First-principles data

## CaMn2P2 (P-3m1), +1.5% uniaxial strain along [0001]
GGA-PBEsol results
DOS within ~0.2 eV of E$_F$: 0.657 states/eV per atom
spin polarization near E$_F$: 15.99 %
largest single-site spin moment (m$_{max}$): 1.679 μ_B
energy difference ΔE with respect to the unstrained lattice: 1.754 meV atom⁻¹
stress along the uniaxial loading direction (positive for tension): 2.382 GPa
observed: CaMn2P2 (P-3m1): ordered moment 4.2 μB (for Mn, give or take 0.5, at a low temperature, by neutron diffraction, on a single crystal)

## tetragonal Ca$_3$MgCu$_2$ (P4/mmm), -1% biaxial strain parallel to (100)
DFT-LDA results
DOS within ~0.2 eV of E$_F$: 0.806 states/eV per atom
energy difference ΔE with respect to the unstrained lattice: 0.977 meV atom⁻¹
mean in-plane stress (negative in compression): -0.655 GPa

## tetragonal Y$_3$Co$_2$Ga (P4/mmm), -2.25% biaxial strain parallel to (001)
r2SCAN+rVV10 results
DOS within ~0.2 eV of E$_F$: 0.483 states/eV per atom
spin polarization near E$_F$: -4.14 %
largest single-site spin moment (m$_{max}$): 1.454 μ_B

## tetragonal AgAl$_5$ (P4/mmm)
r2SCAN+SOC results
DOS within ~0.2 eV of E$_F$: 0.343 states/eV per atom

## tetragonal FeCuAl (P4/nmm)
SCAN results
DOS within ~0.2 eV of E$_F$: 0.367 states/eV per atom
spin polarization near E$_F$: -15.25 %
largest single-site spin moment (m$_{max}$): 2.383 μ_B

## Zr3Nb3C4 (C2)
r2SCAN meta-GGA results
DOS within ~0.2 eV of E$_F$: 0.607 states/eV per atom

## cubic SrCd$_3$O$_4$ (Pm$\bar{3}$m)
GGA-PBEsol results
DOS within ~0.2 eV of E$_F$: 0.153 states/eV per atom

## Pt3InSb (P-6m2)
vdW-DF3-opt1 results
DOS within ~0.2 eV of E$_F$: 0.500 states/eV per atom

## monoclinic CsCuF$_5$ (C2/m), same cell size and shape as CsAgF$_5$
vdW-DF results
remark: doubtful
DOS within ~0.2 eV of E$_F$: 1.271 states/eV per atom

## hexagonal molybdenum mononitride (MoN) (P6$_3$/mmc), at 3 gigapascals
GGA-PBEsol results
DOS within ~0.2 eV of E$_F$: 0.375 states/eV per atom

## MgGePAs (R3m)
DFT-LDA results
DOS within ~0.2 eV of E$_F$: 0.126 states/eV per atom

## tetragonal NbIr$_2$Cu (P4/mmm)
MS2 results
DOS within ~0.2 eV of E$_F$: 0.244 states/eV per atom
average v$_F$: 5.156 10⁵ m/s

## Y2PdCuAl4 (Amm2)
r2SCAN meta-GGA results
DOS within ~0.2 eV of E$_F$: 0.266 states/eV per atom

## Ti2TaSi2 (P4/mbm)
r2SCAN meta-GGA results
DOS within ~0.2 eV of E$_F$: 0.406 states/eV per atom

## tetragonal Zr$_2$TaSi$_2$ (P4/mbm)
mBEEF results
DOS within ~0.2 eV of E$_F$: 0.374 states/eV per atom

## monoclinic HfSnSe$_2$Te$_2$ (Pm)
r2SCAN+D3(BJ) results
DOS within ~0.2 eV of E$_F$: 0.212 states/eV per atom